formula & space group & theory & remark & result & measured \\
\hline
tetragonal Y4Ru3Ga & P4/mmm, #123 & r2SCAN meta-GGA & - & colour parameter L* 75; colour parameter a* 4; CIELAB b* 7; colour coordinate C* (CIELAB) 8 & - \\
tetragonal Nb2Co2AlSb & I-42d, #122 & r2SCAN meta-GGA & - & Pugh's ductility index (B/G) 1.81; longitudinal wave velocity 6.28 km/s; transverse sound velocity 3.54 km/s; average acoustic velocity 3.94 km/s; Debye temperature 461 K; κ_min 1.1 W/mK & - \\
rhombohedral La2MgSnO6 & R-3, #148 & r2SCAN meta-GGA & - & average volume of lanthanum atoms by Bader partitioning 18.1 Å³; average volume of magnesium atoms by Bader partitioning 4.5 Å³; average volume of tin atoms by Bader partitioning 9.3 Å³; average volume of oxygen atoms by Bader partitioning 13.2 Å³ & - \\
Zr2CrRh & P4/mmm & r2SCAN meta-GGA & - & ρλ along the worst axis 77.1 ×10⁻¹⁶ Ω m² & - \\
Ac3WO6Cl3 & P63/m & r2SCAN meta-GGA & - & O 2p orbital occupancy per atom 4.7; centroid of the occupied O 2p PDOS (E_VBM = 0) -1.93 eV; Cl 3p orbital occupancy per atom 5.3; centroid of the occupied Cl 3p PDOS (E_VBM = 0) -1.66 eV & - \\
Ba2GeTe5 & Pnma & r2SCAN+rVV10 & - & zz component of the Ba electric-field-gradient tensor in its principal axis system -2.34 ×10²¹ V/m²; asymmetry parameter of the electric field gradient at Ba 0.97; size of the Ba NMR quadrupolar coupling C_Q 13.4 MHz; maximum barium nuclear quadrupole resonance (NQR) frequency 7.66 MHz; zz component of the Ge electric-field-gradient tensor in its principal axis system -6.10 ×10²¹ V/m²; asymmetry parameter of the electric field gradient at Ge 0.40 & - \\
monoclinic BaCeI4 & C2/c, #15 & r2SCAN+U & - & Pugh's ductility index (B/G) 1.80; longitudinal wave velocity 2.60 km/s; transverse sound velocity 1.47 km/s; average acoustic velocity 1.64 km/s; Debye temperature 140 K; κ_min 0.25 W/mK & - \\
PbFCl-type neodymium oxide chloride & - & HSE06 hybrid DFT & 4f levels left out & computed smallest direct band-gap energy E_g,dir 6.06 eV & NdOCl (P4/nmm): band gap = 4.57 eV (nanostructure) \\
tetragonal LiCd2GaS4 & I-42m, #121 & r2SCAN meta-GGA & - & Pugh's ductility index (B/G) 2.63; longitudinal wave velocity 4.47 km/s; transverse sound velocity 2.24 km/s; average acoustic velocity 2.52 km/s; Debye temperature 265 K; κ_min 0.62 W/mK & - \\
monoclinic tristrontium tungstate & C2/m, #12 & r2SCAN shifted to the HSE06 gap & - & long-wavelength refractive index 1.98; clamped-ion dielectric permittivity ε(∞) 3.94; refractive index n (λ = 589 nm) 2.03; optical anisotropy Δn in the long-wavelength limit 0.026; birefringence Δn at 589 nm 0.031; Abbe number 28 & - \\
hexagonal Zr3Pd3Al2 & P63/mcm, #193 & r2SCAN meta-GGA & - & E_f -0.74 eV/atom & - \\
tetragonal PdPt4Cu & P4/mmm, #123 & r2SCAN meta-GGA & - & DOS at the Fermi level 1.42 per eV per atom & - \\